formula  space group  theory  V/N [Å3/atom]  experiment
Zn2MnBa2As2O2  I4/mmm  r2SCAN  19.3  -
ZnCu2SiS4  Pmn21  r2SCAN+rVV10  17.7  volume 18.26 Å³/atom (296 K, diffraction)
SnCd2Ag6  P-1  r2SCAN+rVV10  18.2  -
CuIrCa  Imma  r2SCAN  17.0  -
Ag8Zn15Ga8SnS32  I-4  r2SCANh  20.9  -
Ta2BaO6  Pbam  r2SCAN  13.9  -
SrCrHO2  P4/mmm  r2SCAN  11.0  -
Sr2F5  Ibam  r2SCAN+rVV10  13.8  -
Ni13Co2  P-1  PBEsol  10.4  -
Al5La  P6/mmm  r2SCAN+rVV10  19.9  -
AgSbTe  Pnma  r2SCAN+rVV10  32.6  -
FePrSi2  Cmcm  r2SCAN  18.1  volume 17.55 Å³/atom (diffraction)